Computed values

[MACE-MPA-0+D3(BJ) (machine-learned potential)] cadmium iodide, sheet: formation energy = -0.84 eV/atom
[r2SCAN+D3(BJ)] gallium selenide, sheet, two layers, turned 180°, Se over Se: ionisation energy = 5.87 eV
[MACE-MPA-0+D3(BJ) (machine-learned potential)] InSbSeTe2, sheet, two layers, parallel, Te over Te: bilayer E_bind per unit area = 0.268 J/m²
[GFN1-xTB (tight binding)] WMoSe2S2 (space group No. 187), 2 + 2 superlattice (remark: doubtful: it relaxed to a cell whose proportions differ from the given one's by over 8%): bulk modulus K = 55 GPa
[PBEsol+D3] InTe, sheet: computed band gap Eg = 1.46 eV
[PBE+D3(BJ)] ZrSnSe2S2 (space group No. 10), 2 + 2 superlattice: cell volume per atom = 24.0 Å^3/atom
[GGA-PBEsol] hcp zirconium: cell volume per atom = 22.5 Å^3/atom [observed: volume 23.28 Å³/atom (diffraction)]
[PBEsol+D3(BJ)] InGaSb2 (space group No. 156), 4 + 4 superlattice: computed band gap Eg = 0.00 eV [observed: Ga0.5In0.5Sb (alloy, F-43m): band gap 0.34 eV]
[GGA-PBEsol] CsLuSeS (space group No. 11), 2 + 2 superlattice: formation energy = -1.76 eV/atom
[r²SCAN] Pd2PbGe (space group No. 31): crystal density = 10.91 g cm⁻³, average nearest-neighbor distance ⟨dNN⟩ = 2.600 Å, lattice parameter a = 3.583 Å, lattice parameter b = 6.531 Å, unit cell dimension c = 6.407 Å, average distance d_avg from Pb to the 8 nearest atoms = 2.978 Å
[LDA] niobium diselenide, sheet, two layers, turned 180°, Se over a hollow: work function Φ = 5.84 eV
[r²SCAN] TiTaSi4 (space group No. 22): density of electronic states g(E) within roughly 0.4 eV on either side of the Fermi level = 0.261 states/eV per atom
[GGA-PBEsol] MgZnSn2O6 (space group No. 6), 1 + 1 superlattice: crystal density = 5.950 g cm⁻³, average nearest-neighbor distance ⟨dNN⟩ = 2.033 Å, lattice parameter a = 5.905 Å, lattice parameter b = 3.419 Å, unit cell dimension c = 6.170 Å, conventional unit cell angle β = 108.6 °
[LDA+U] cobalt dioxide, sheet: computed band gap Eg = 0.94 eV
[GGA-PBE] TaV (space group No. 67), 2 + 2 superlattice: computed band gap Eg = 0.00 eV
[LDA] antimony selenide, sheet: computed Eg (direct) = 0.852 eV
[r2SCAN+D3(BJ)-ATM] InGaSTe, sheet, two layers, parallel, S over Ga (remark: doubtful): electron affinity χ = 3.50 eV
[PET-OMat-S (machine-learned potential)] SrGaSi (space group No. 53), 2 + 2 superlattice: formation energy = -0.42 eV/atom
[GGA-PBEsol] behierite (BTaO4): cell volume per atom = 8.8 Å^3/atom [observed: volume 8.82 Å³/atom (diffraction)]
[GGA-PBEsol] ScInB2O6 (space group No. 155), 2 + 2 superlattice (remark: doubtful): mh* (harmonic average over directions) = 1.652 m_e
[r²SCAN] Fe2SeTe (space group No. 187) (remark: doubtful: it includes the strain energy of another functional's geometry): formation energy = 0.04 eV/atom
[HSE] BiSbTe3, sheet, two layers, turned 180°, Te over Te (remark: doubtful): electron affinity χ = 4.13 eV
[r²SCAN] RuPtNi2Si2Ge2 (space group No. 6), 1 + 1 superlattice (remark: doubtful: it includes the strain energy of another functional's geometry): formation energy = -0.42 eV/atom
[HSE] In2Ga2SbAs3 (space group No. 160): computed band gap Eg = 0.00 eV
[r2SCAN+D3(BJ)] ScSbTe3, sheet, two layers, turned 180°, Te over Te (remark: doubtful): ionisation energy = 3.55 eV
[HSE06@PBE] InGaSSe, sheet, two layers, parallel, Se over Ga: computed band gap Eg = 1.92 eV
[AM05] Hf2GeSiO8 (space group No. 82) (remark: doubtful: it includes the strain energy of another functional's geometry): formation energy = -2.85 eV/atom
[SevenNet-l3i5 (machine-learned potential)] cubic perovskite cesium lead fluoride: formation energy = -2.57 eV/atom
[SevenNet-0 (machine-learned potential)] Cs2AgAuO2 (space group No. 38), 2 + 2 superlattice: formation energy = -0.83 eV/atom
[r²SCAN] SnSb2Se2Te2, sheet (remark: doubtful: it includes the strain energy of another functional's geometry): formation energy = -0.21 eV/atom
[GGA-PBEsol] MgZnCd2O4 (space group No. 115), 1 + 1 superlattice: cell volume per atom = 13.9 Å^3/atom
[r²SCAN] TiGaAl2Sb2As2 (space group No. 115), 2 + 2 superlattice: highest spin moment of any atom = 0.810 Bohr magnetons